Calculated properties

GGA-PBE gives GePbCSn (P3m1) a volume of 23.1 A^3/atom.

GGA-PBEsol gives hexagonal cadmium telluride a volume of 34.4 A^3/atom. In experiments on CdTe (F-43m), the volume is 34.01 Å³/atom (diffraction).